Simulation summary

ThRh$_3$ (No. 221) | revTPSS | net magnetization: 0.00 μB/atom
vanadium aluminum carbide MAX phase | rev-vdW-DF2 (remark: the same as without the splitting, since it is a metal in rev-vdW-DF2) | NAC-corrected ω$_{max}$ at Γ: 704 cm-1
tantalum(V) nitride (No. 63) | BLYP | a-axis lattice constant: 3.919 Å | b: 10.416 Å | cell parameter along the c axis: 10.472 Å [experiment: a = 3.893, b = 10.264, c = 10.264 Å (diffraction, on the paper's own axes)]
half-Heusler titanium nickel tin | DFT-r2SCAN | a-axis lattice constant: 5.915 Å [experiment: a = 5.93 Å (half-Heusler, powder)]